Computed values

* fluorite-type PtSn2 (space group Fm-3m), +4.5% shear deformation between [110] and [001]: r2SCAN mean nearest-neighbour distance 2.770 Å, shortest Pt–neighbor distance in the first coordination shell 2.770 Å, maximum first-shell Pt–neighbour separation r_max 2.845 Å
* tetragonal Al2CoPt2 (space group I4/mmm), in the unit cell of Ru2CoAl2: TASK DOS near EF (about ±0.2 eV) 0.592 states/eV per atom, DOS spin polarization near EF -56.08 %, largest local spin magnetic moment μ_spin 2.023 μB
* Na4NiO4 (space group C2/m): PET-OMat-S (machine-learned potential) average volume per atom 13.7 A^3/atom
* monoclinic C28H16N2 (space group C2/c), +1.2% shear deformation between [010] and [001]: r²SCAN+D3(BJ)-ATM computed bandgap energy 1.63 eV
* tetragonal C2CuRb (space group P4/mmm): LDA heat of formation 0.43 eV/atom
* monoclinic PtS8TiZr2 (space group P2/m): SevenNet-l3i5+D3(BJ) (machine-learned potential) average volume per atom 19.6 A^3/atom
* orthorhombic monochlorogermane (space group Cmc21), P = 4 GPa: PET-OMAD-S+D3(BJ) (machine-learned potential) min. optical phonon freq. at Γ (imag. as negative) 84.76 cm⁻¹
* orthorhombic Ge3Si4Sn (space group Amm2), P = 1 GPa: GAM computed bandgap energy 0.00 eV
* trigonal AgLaO8SSe (space group P3m1), -1.2% biaxial strain parallel to (0001): PET-MAD-S 1.6 (machine-learned potential) average volume per atom 15.6 A^3/atom
* CaC2 (space group I4/mmm), +1.5% biaxial strain in the (001) plane: PBEsol average volume per atom 15.9 A^3/atom [experiment: unstrained CaC2 (P-1): volume = 16.32 Å³/atom (diffraction)]
* anatase-type tin(IV) oxide, in the unit cell of ZrO2: HSE06@PBE computed direct gap Eg,dir 3.244 eV [experiment: SnO2 (P42/mnm): band gap = 3.6 eV (n-type)]
* ScVTa2O8 (space group P2), +1.5% biaxial strain in the (001) plane: SCAN+rVV10 largest local spin magnetic moment μ_spin 1.829 μB
* orthorhombic Al5Sc3 (space group Cmmm): r2SCAN DOS near EF (about ±0.2 eV) 0.526 states/eV per atom, arithmetic mean of the Voigt and Reuss shear moduli 59.73 GPa, E_Hill 145.2 GPa, Hill-averaged Poisson ratio 0.215, longitudinal wave speed cL in a polycrystal 7.356 km s⁻¹, transverse acoustic velocity vT in polycrystalline form 4.431 km s⁻¹
* orthorhombic NbTa (space group Pmm2): PBEsol heat of formation 0.00 eV/atom
* rhombohedral ErRbS2 (space group R-3m): r2SCAN largest local spin magnetic moment μ_spin 2.797 μB
* cubic Au6InSr2 (space group Fm-3m), P = 2 GPa: BLYP computed bandgap energy 0.00 eV